indium β-alumina (InAl₁₁O₁₇) | GGA-PBEsol | lowest q = 0 optical phonon frequency ν_opt (minus sign if imaginary): 35.97 cm^-1 | ⟨ε∞⟩: 3.270 | directionally averaged long-wavelength refractive index: 1.808 | birefringence (ne − no): 0.023
LiTiSn₂O₆ (No. 87) | HSE06 hybrid DFT (remark: doubtful: it includes the strain energy of another functional's geometry) | enthalpy of formation: -1.69 eV per atom
Mn₄Co₈ZnIn₃ (No. 221), +0.5% biaxial strain in the (110) plane | HSE06 hybrid DFT | net spin moment: 1.77 Bohr magnetons per atom
Ca₄Mg₄Si₃Ge (No. 107) | HSE06 hybrid DFT | theoretical direct gap Eg,dir: 0.504 eV
LiGaSnSe₄ (No. 5) | r2SCANh | theoretical band gap: 2.52 eV
Ba₂AgPd₃Zn₄ (No. 21) | rVV10 | near-Fermi-level density of states (DOS, window half-width ≈ 0.2 eV): 0.496 states/eV per atom
Nb₃Ti₄Ge₄ (No. 71), on the lattice of Nb3Co4Ge4 | r2SCAN meta-GGA | average nearest-neighbor distance: 2.402 Å | ⟨d⟩ from the Ti site to its 10 NNs: 2.590 Å
NiAg₂CuIn₂ (No. 156), -4.5% biaxial strain in the (0001) plane | r2SCAN meta-GGA | mean atomic volume: 16.0 Å^3/atom
YAl₂CNO (No. 166) | r2SCAN meta-GGA | effective mass of electrons: 0.38 m_e
C6H18Br2N2Pd (C2/m) | r2SCAN+rVV10 | ⟨d⟩ from the Br site to its 3 NNs: 2.514 Å
AlGa4NAs4 (R3m) | GGA-PBEsol | near-Fermi-level density of states (DOS, window half-width ≈ 0.2 eV): 0.043 states/eV per atom
BaSrF₂ (No. 166) | r2SCAN meta-GGA | mean atomic volume: 28.3 Å^3/atom
Sr2ZrO2Se2 (I4/mmm) | HSE06 hybrid DFT | mean atomic volume: 20.5 Å^3/atom
carbon dioxide (No. 180) | DFT-LDA | effective mass of electrons: 1.16 m_e
Ag₂ZnSiS₄ (No. 7), +1.5% uniaxial strain along [010] | GGA-PBEsol | harmonic average of the effective mass of holes over crystal directions: 0.778 m_e | energy relative to the unstrained structure: 0.781 meV atom⁻¹ | longitudinal stress in uniaxial tension (+) or compression (−): 0.881 GPa
TiAuB (No. 164) | GGA-PBEsol | theoretical band gap: 0.00 eV
FeRhPd₂ (No. 123) | PET-OMat-S (machine-learned potential) (remark: without LO-TO splitting) | highest optical phonon frequency at Γ: 217 cm^-1
Hf4ZrVN4 (Cm) | MACE-MPA-0 (machine-learned potential) | enthalpy of formation: -1.38 eV per atom
Ca4Bi2O (I4/mmm), +1% uniaxial strain along [100] | GGA-PBEsol | harmonic average of the effective mass of holes over crystal directions: 0.175 m_e | energy relative to the unstrained structure: 0.621 meV atom⁻¹ | longitudinal stress in uniaxial tension (+) or compression (−): 0.863 GPa
W₄CuAgGa₂ (No. 6), +3% biaxial strain in the (001) plane | SevenNet-0 (machine-learned potential) (remark: doubtful: it relaxed to a cell whose proportions differ from the given one's by over 8%) | energy relative to the unstrained structure: 18.36 meV atom⁻¹ | average of the two in-plane principal stresses (tension taken as positive): 5.788 GPa
Mo₄S₂Te₃Se₃ (No. 6) | rVV10 | theoretical direct gap Eg,dir: 0.969 eV
Cr₃Fe (No. 63), -0.8% biaxial strain in the (001) plane | PET-OMat-S (machine-learned potential) | mean atomic volume: 11.3 Å^3/atom
Ga₄BP₅ (No. 119) | r2SCAN meta-GGA | effective mass of electrons: 0.36 m_e
C12H24N2S2 (P-1), at 3 GPa | rVV10 | effective mass of electrons: 3.17 m_e
C10F8 (P21/c), at 1.5 GPa | rVV10 | mean atomic volume: 11.0 Å^3/atom; vs experiment: C10F8 (P21/c) at ambient pressure: volume 11.76 Å³/atom (100 K, diffraction)
Ag₂NiAu (No. 123) | TPSS (remark: doubtful: the average over energy may be far from the value at the Fermi level itself, and can even change the other way) | near-Fermi-level density of states (DOS, window half-width ≈ 0.2 eV): 0.647 states/eV per atom
HfZrTi₆Mn₄ (No. 139), at 10 GPa | r2SCAN meta-GGA | relative change in volume ΔV/V0: -6.175 %
MgHg₄S₂Se₃ (No. 160), -2.25% biaxial strain in the (0001) plane, other dimensions held | HSE06 hybrid DFT | theoretical direct gap Eg,dir: 0.396 eV
YGaSnSi (No. 123), +2% biaxial strain in the (110) plane | MACE-MPA-0 (machine-learned potential) | energy relative to the unstrained structure: 5.539 meV atom⁻¹ | average of the two in-plane principal stresses (tension taken as positive): 2.049 GPa
HfTiO4 (P-4m2), on the lattice of HfSnO4 | GGA-PBEsol (remark: doubtful) | effective mass of electrons: 1.10 m_e
Al2Ga2NAs3 (P3m1) | r2SCAN meta-GGA | mean atomic volume: 19.8 Å^3/atom
C₆H₂B₂Cl₂Se₄ (No. 2) | HSE06+D3(BJ) | theoretical band gap: 3.89 eV